First-principles data

Experiment gives unstrained Sb2Se2Te (R3m) a volume of 28.79 Å³/atom (diffraction). With r²SCAN+rVV10, we obtain for Sb2Se2Te [R-3m] (+2% biaxial strain in the (0001) plane) an average volume per atom of 29.4 A^3/atom.
Calculations on ordered Cd$_{0.25}$Zn$_{0.75}$O [Pm] with GGA-PBE yield an average volume per atom of 13.5 A^3/atom.
With MACE-MPA-0 (machine-learned potential), we obtain for HfZrTi2O8 [C222] (+3.6% uniaxial strain along [001]) an average volume per atom of 13.3 A^3/atom.
As measured, unstrained MgTe (P63mc) has a volume of 32.42 Å³/atom (diffraction). With GGA-PBE, we obtain for wurtzite MgTe (-2% (11$\bar{2}$0) biaxial strain) an average volume per atom of 33.8 A^3/atom.
In the lab, PbZrO3 (Pbam) shows a volume of 14.25 Å³/atom (300 K, diffraction). With SCAN, we obtain for cubic PbZrO3 [Pm-3m] an average volume per atom of 14.3 A^3/atom.
Calculations on Ga$_{3}$Al$_{3}$As$_{2}$Sb$_{4}$ [Cm] with PET-OMat-S (machine-learned potential) yield an average volume per atom of 27.8 A^3/atom.
Experimentally, unstrained RbSn2P3O12 (R-3) has a volume of 13.39 Å³/atom (293 K, diffraction). Calculations on NASICON-type RbSn$_{2}$P$_{3}$O$_{12}$ (-0.8% strain applied along the [0001] axis) with GGA-PBEsol yield an average volume per atom of 13.5 A^3/atom.
Experiment gives Ag3In (Pm-3m) a volume of 17.79 Å³/atom (diffraction). Calculations on alpha′-Ag$_{3}$In [Pm$\bar{3}$m] with GGA-PBE yield an average volume per atom of 19.0 A^3/atom.
Experimentally, unstrained AuAgZn2 (Fm-3m) has a volume of 15.60 Å³/atom (diffraction). Calculations on Heusler AuAgZn$_{2}$ (+1.6% (001) biaxial strain) with GGA-PBE yield an average volume per atom of 16.2 A^3/atom.
Experimentally, SiO2 (P3221) has a volume of 12.55 Å³/atom (diffraction). With PET-OMat-S (machine-learned potential), we obtain for SiO$_{2}$ [I4/mmm] an average volume per atom of 17.8 A^3/atom.
Calculations on InNaO [P4/mmm] with SevenNet-0 (machine-learned potential) yield an average volume per atom of 17.4 A^3/atom.
Calculations on WMoS$_{2}$Te$_{2}$ [P3m1] (+1.5% (0001) biaxial strain) with SevenNet-0+D3(BJ) (machine-learned potential) yield an average volume per atom of 20.6 A^3/atom.
With MACE-MPA-0 (machine-learned potential), we obtain for TiTaSi$_{2}$ [Pmm2] an average volume per atom of 15.2 A^3/atom.
With GGA-PBEsol, we obtain for CsAgFCl [P4/mmm] an average volume per atom of 28.9 A^3/atom.
Calculations on KLaHfTiO6 [F-43m] with GGA-PBEsol yield an average volume per atom of 12.6 A^3/atom.
With DFT-LDA, we obtain for NbWS4 [P-6m2] an average volume per atom of 17.5 A^3/atom.